| compound | space group | case | method | remark | result | experiment |
|---|---|---|---|---|---|---|
| C54 titanium disilicide | - | (100) slab, slab thickness = 4.8 Å | DFT-PBE | - | E_vac − EF 3.89 eV | TiSi2 (Fddd): work function = 3.95 eV |
| HfTi3O8 | Amm2 | - | DFT-PBEsol | - | theoretical energy gap 2.85 eV | - |
| Mg2SSe | R3m | (11-20) slab, slab thickness = 8.3 Å | MACE-MPA-0 (machine-learned potential) | - | specific surface energy 0.48 J/m² | - |
| Ca3PbF8 | Cmmm | Cl substitutional on F (next to 3 Ca, 6 F and 1 Pb), substituted fraction x = 1/16 | HSE06@PBE | - | theoretical largest eigenvalue gap in the neighborhood of the Fermi level 6.206 eV; theoretical energy gap between occupied and unoccupied states 6.206 eV | - |
| zinc-blende tantalum carbide | - | - | PET-OMat-S (machine-learned potential) | - | E_form -0.11 eV atom⁻¹ | TaC (cubic, Fm-3m): formation enthalpy = -143.1 kJ/mol (298 K) |
| LiAg | - | (001) surface slab, t ≈ 9 Å, outermost Ag atoms replaced with Pd | DFT-PBE | - | theoretical energy gap 0.00 eV | - |
| fcc nickel | - | (311) slab, slab thickness = 14.5 Å | MEAM (force field) | - | specific surface energy 2.01 J/m² | Ni (Fm-3m): mean surface energy = 2.28 J/m² (solid-vapor surface) |
| MgAl2 | Cmcm | (100) surface, 8.3 Å film | DFT-PBEsol | doubtful: it includes the strain energy of another functional's geometry | specific surface energy 0.96 J/m² | - |
| GeSi2 | I-4m2 | neutral Si vacancy (next to 4 Ge), 30-atom host supercell, Si-rich regime | MACE-MPA-0 (machine-learned potential) | - | formation energy 1.94 eV | - |
| Si2CGe | R3m | (11-20) slab, slab thickness = 8.4 Å | PET-MAD-S 1.6 (machine-learned potential) | doubtful: the cells may differ in a second way, such as a distortion that only some of them made, so their differences needn't come from the stated change | specific surface energy 0.64 J/m² | - |
| Pt5Au3Ag2 | P1 | - | EAM (force field) | - | polycrystalline shear modulus in the Voigt-Reuss-Hill approximation 43.16 GPa; Young's modulus (Voigt–Reuss–Hill average) 121.0 GPa; largest normal-mode wavenumber at the simulation cell's Brillouin-zone center 195.1 cm-1; mixing enthalpy with respect to C2/m Au4Ag and C2/m Pt4Ag 141.5 meV per atom | - |
| HfPd2 | - | (110) film, about 10 Å thick, with Mg for the outermost Pd | DFT-PBE | - | E_vac − EF 3.86 eV | - |
| GeS (germanium monosulfide) | R3m | isolated sheet, 3L | PBE0@PBE | doubtful | IP 7.01 eV | GeS (orthorhombic layered, Pnma): ionisation energy = 5.74 eV (XPS) |
| TaWSi2C4 | P3m1 | B substitutional on C (next to 3 Si and 1 Ta), substituted fraction x = 1/16 | DFT (r2SCAN) | - | DOS within ~0.4 eV of EF 0.327 states/eV per atom | - |
| Hf3ZrS5Se3 | Pm | - | PBE+D3(BJ) | - | mh* (harmonic average over directions) 0.368 m_0 | - |
| Cs4LiFeBr8 | P4/mmm | neutral Br vacancy (next to 1 Li), relative to the pure elements, supercell of 28 atoms | DFT-PBEsol | - | formation energy 0.16 eV | - |